Calculated properties

[WC] C1 Ca2 La1 P1 (space group No. 99): mean density of states in a window of roughly ±0.2 eV centred on E_F = 0.126 states/eV per atom
[PW91] MnNi2In (space group Fm-3m), on the lattice of MnCu2In: mean density of states in a window of roughly ±0.2 eV centred on E_F = 0.737 states/eV per atom, average Fermi velocity = 4.528 10⁵ m/s, spin polarization ratio near the Fermi energy = -36.39 %, maximum atom-resolved spin moment = 3.592 μB [expt.: unstrained MnNi2In (Fm-3m): ordered moment 3.7 μB (for Mn, 15 K, XMCD)]
[DFT-PBE] Cd3Cu3P4 (space group P-42m), at 8 GPa (remark: doubtful): mean density of states in a window of roughly ±0.2 eV centred on E_F = 0.479 states/eV per atom
[DFT-r2SCAN] C5 Si4 Ta1 (space group No. 44): mean density of states in a window of roughly ±0.2 eV centred on E_F = 0.183 states/eV per atom
[PBE+rVV10L] rock-salt HfN (space group Fm-3m): mean density of states in a window of roughly ±0.2 eV centred on E_F = 0.308 states/eV per atom, average Fermi velocity = 10.77 10⁵ m/s
[DFT-PBE] TlGaSSe (space group P4/mmm): mean density of states in a window of roughly ±0.2 eV centred on E_F = 0.438 states/eV per atom, average Fermi velocity = 8.441 10⁵ m/s
[PBE+D2] D022 VNi3, under 6 GPa: mean density of states in a window of roughly ±0.2 eV centred on E_F = 0.636 states/eV per atom, average Fermi velocity = 2.820 10⁵ m/s
[rev-vdW-DF2] Cl2 O1 Te1 Ti2 (space group No. 25), same cell size and shape as Cr2OTeCl2: mean density of states in a window of roughly ±0.2 eV centred on E_F = 0.686 states/eV per atom, spin polarization ratio near the Fermi energy = 31.94 %, maximum atom-resolved spin moment = 0.585 μB
[RPBE] C1 Ge4 Pb1 Si4 (space group No. 44), +1% (001) biaxial strain (remark: doubtful): mean density of states in a window of roughly ±0.2 eV centred on E_F = 0.123 states/eV per atom
[DFT (LDA)] Fe2 O6 Sn1 Sr1 (space group No. 123), under 8 GPa: mean density of states in a window of roughly ±0.2 eV centred on E_F = 0.468 states/eV per atom, spin polarization ratio near the Fermi energy = -18.18 %, maximum atom-resolved spin moment = 1.955 μB
[DFT-PBEsol] TaW2 (space group Fmmm), +2.4% biaxial strain in the (001) plane: mean density of states in a window of roughly ±0.2 eV centred on E_F = 0.482 states/eV per atom, average Fermi velocity = 7.120 10⁵ m/s
[DFT-PBE] C1 Hf1 Ta1 (space group No. 156): mean density of states in a window of roughly ±0.2 eV centred on E_F = 0.955 states/eV per atom, average Fermi velocity = 2.923 10⁵ m/s
[DFT-PBEsol] Cd5OSe4 (space group I4/mmm): mean density of states in a window of roughly ±0.2 eV centred on E_F = 0.099 states/eV per atom
[WC] BaPd2SbBi (space group Pmm2), -2.4% biaxial strain in the (001) plane: mean density of states in a window of roughly ±0.2 eV centred on E_F = 0.545 states/eV per atom
[DFT (LDA)] Al2 Cu1 Pt1 (space group No. 123): mean density of states in a window of roughly ±0.2 eV centred on E_F = 0.241 states/eV per atom, average Fermi velocity = 10.59 10⁵ m/s
[PW91] Nb1 O6 Sr2 Zr1 (space group No. 123): mean density of states in a window of roughly ±0.2 eV centred on E_F = 0.225 states/eV per atom